Calculated properties

Task: estimate the r2SCAN+rVV10 result for hexagonal Nd₃UO₆Cl₃ (space group P6₃/m).
Answer: formation energy per atom -3.43 eV atom⁻¹

Task: estimate the Ziman's formula (on r2SCAN's electron-phonon coupling, with PBEsol's spin-orbit correction) result for tetragonal Zr₄AuIn₃ (space group P4/mmm) (spin-orbit: if heavy).
Answer: r2SCAN phonon-limited temperature coefficient of resistivity α at room temperature with any correction for spin-orbit coupling 0.352 % per K

Task: estimate the Kwant, on bands from HSE06 with spin-orbit coupling result for ilmenite sodium antimonate (remark: or more, for an indirect gap, without phonons).
Answer: zero-bias specific tunnel resistance 5 log₁₀ of Ω cm²

Q: What does DFT (r2SCAN) give for tetragonal Y₃C₅ (space group P4/mmm)?
A: The density is 4.53 g/cc, the E_hull (compound itself excluded from the hull) is 93 meV atom⁻¹, the E_coh is 6.67 eV atom⁻¹ and the electronic density of states at the Fermi level N(E_F) is 0.19 per eV per atom.

Q: What does DFT (r2SCAN) give for orthorhombic Hf₂ZrCo₂Si₃ (space group Cmcm)?
A: The density is 8.89 g/cc, the E_hull (compound itself excluded from the hull) is 19 meV atom⁻¹, the E_coh is 6.06 eV atom⁻¹ and the electronic density of states at the Fermi level N(E_F) is 0.52 per eV per atom.

Task: estimate the DFT (r2SCAN) result for ScGaO3 (space group C2/m) (temperature: 300).
Answer: lattice thermal conductivity κ_L in the c direction at room temperature from the phonon BTE with the r2SCAN functional 18.27 W/(m·K)

Q: What does DFT (r2SCAN) give for orthorhombic LaOsO₃ (space group Pnma)?
A: The density is 9.91 g/cc, the E_hull (compound itself excluded from the hull) is 270 meV atom⁻¹, the E_coh is 6.30 eV atom⁻¹ and the electronic density of states at the Fermi level N(E_F) is 0.33 per eV per atom.

Q: What does r2SCAN+rVV10 give for the (010) orthorhombic Tm₅Sb₂ surface (space group Cmcm)?
A: The surface formation energy is 1.01 J/m2.

Task: estimate the hybrid DFT (HSE06) result for trigonal InGeTe₃ (space group P3̄1m).
Answer: theoretical smallest direct band-gap energy E_g,dir 1.33 eV, theoretical E_g^SOC 0.98 eV, density 5.53 g/cc and E_hull (compound itself excluded from the hull) -10 meV atom⁻¹

Task: estimate the DFT (r2SCAN) result for orthorhombic Cu₂MgSiSe₂S₂ (space group Pmn2₁).
Answer: volume per atom 20.2 Å3/atom

Q: What does a model fitted to full electron-phonon transport (PBEsol, on bands fitted to HSE06's, with spin-orbit coupling) give for orthorhombic CaPtO₃ (space group Cmcm) (remark: not converged)?
A: The maximum p-type power factor (direction-averaged, from a model fitted to full matrix elements) is 7.3 μW/(cm K²).

Q: What does DFT-PBEsol give for anti-Th3P4-type Tb₄Bi₃?
A: The full-QHA α_V/3 at room temperature (PBEsol) is 13.8 ppm/K and the absolute ratio of negative- to positive-Grüneisen mode contributions to thermal expansion at room temperature (PBEsol) is 0.00 %.

Q: What does r2SCANh give for Ge3P4 (space group P-43m)?
A: The net spin moment is 0.00 Bohr magnetons per atom.

Q: What does hybrid DFT (HSE06) give for monoclinic LaSeBr (space group P2₁/c)?
A: The theoretical smallest direct band-gap energy E_g,dir is 3.27 eV.

Q: What does DFT (r2SCAN) give for the (111) surface of HfFeAl (space group Cmcm)?
A: The surface formation energy is 2.29 J/m2.

Q: What does DFT (r2SCAN) give for the (0001) trigonal Co₂Al₃ surface (space group P3̄m1)?
A: The work function φ is 4.46 eV.

Task: estimate the r2SCAN with independent particles and HSE06's gap, at 589 nm result for triclinic BaY₂(SeO₃)₄ (space group P1̄) (gap: HSE06, wavelength: 589, thickness: 500).
Answer: real part of the refractive index at 589 nm (provided the direct gap exceeds the photon energy) 1.783 and birefringence at 589 nm (if below the direct band gap) 0.109

Task: estimate the r2SCAN with spin-orbit coupling result for tetragonal RbSn (space group I4₁/acd) (temperature: 600, doping: 19).
Answer: electron inertial (conductivity) effective mass at 600 K for n = 10¹⁹ cm⁻³ 0.81 m0, peak thermoelectric power factor (PF) for electrons at 600 K with a constant relaxation time of 10 fs 24.4 μW/(cm K²), n-type PF_max (best axis, 600 K, τ = 10 fs) 31.9 μW/(cm K²), conductivity mass of holes (p = 10¹⁹ cm⁻³, T = 600 K) 1.55 m0, maximum p-type power factor at 600 K (τ = 10 fs) 5.2 μW/(cm K²) and maximum p-type power factor along the best axis at 600 K (τ = 10 fs) 5.7 μW/(cm K²)

Q: What does hybrid DFT (HSE06) give for orthorhombic Cu₃Te₂S (space group Cmcm)?
A: The net spin moment is 0.00 Bohr magnetons per atom.

Task: estimate the r2SCAN with independent particles and HSE06's gap, where absorption reaches 1 per μm result for Hg2CdTe3 (space group Cc).
Answer: threshold energy hν for an absorption coefficient of 1 per micron 0.62 eV

Task: estimate the DFT (r2SCAN) result for tetragonal IrCu₂Ga₇ (space group P4/mnc).
Answer: modulus of rigidity (G) 55 GPa and Young's modulus E 142 GPa

Q: What does hybrid DFT (HSE06) give for rhombohedral ordered Mg₀.₅Hg₀.₅O (space group R3̄m)?
A: The B (HSE06) is 103 GPa, the shear modulus (HSE06) is 30 GPa and the HSE06 Young's modulus is 82 GPa.

Q: What does r2SCANh give for rhombohedral Al₆Ge₅ (space group R3̄c)?
A: The formation energy per atom is 0.04 eV atom⁻¹.

Q: What does fully quasi-harmonic phonons in HSE06 (with r2SCAN's k-mesh correction) give for monoclinic CaLa₂TiO₆ (space group P2₁/c)?
A: The directionally averaged coefficient of linear thermal expansion at room temperature from HSE06 within the full quasiharmonic approximation is 9.5 ppm/K.

Task: estimate the r2SCAN+rVV10 result for monoclinic Tl₂HfSeS₂ (space group P2₁/m).
Answer: bulk modulus B_0 37 GPa

Q: What does r2SCAN+rVV10 give for InAlSb2 (space group P-4m2)?
A: The lattice thermal conductivity along the most conductive direction at room temperature (BTE, r2SCAN) is 17.39 W/(m·K).

Task: estimate the Meep, on r2SCAN result for hexagonal ScIrGe (space group P6̄2m).
Answer: polarization extinction ratio (PER) of the wire grid at 365 nm 35.0 dB and optical transmission through the wire-grid polarizer (WGP) at 365 nm 64 %

Task: estimate the DFT (r2SCAN) result for hexagonal Sr₃GaN₃ (space group P6₃/m).
Answer: optical dielectric constant calculated with r2SCAN 6.08

Task: estimate the r2SCAN+rVV10 result for the (11-26) surface of CaRh3Ge7 (space group R-3c).
Answer: surface formation energy 1.45 J/m2

Q: What does DFT (r2SCAN) give for TaNiOs (space group P63/mmc)?
A: The density is 17.14 g/cc, the E_hull (compound itself excluded from the hull) is -52 meV atom⁻¹, the E_coh is 7.29 eV atom⁻¹ and the electronic density of states at the Fermi level N(E_F) is 0.39 per eV per atom.

Task: estimate the r2SCANh result for gamma-lithium metaborate.
Answer: theoretical smallest direct band-gap energy E_g,dir 9.17 eV, density 2.92 g/cc and E_hull (compound itself excluded from the hull) -29 meV atom⁻¹
In the lab, LiBO2 (P21/c) shows an optical gap of 7.56 eV (vacuum-UV transmission cutoff) and a density of 2.18 g/cm³.

Task: estimate the r2SCAN+rVV10 result for monoclinic LiTi₂S₄ (space group C2/m).
Answer: modulus of rigidity (G) 39 GPa and Young's modulus E 94 GPa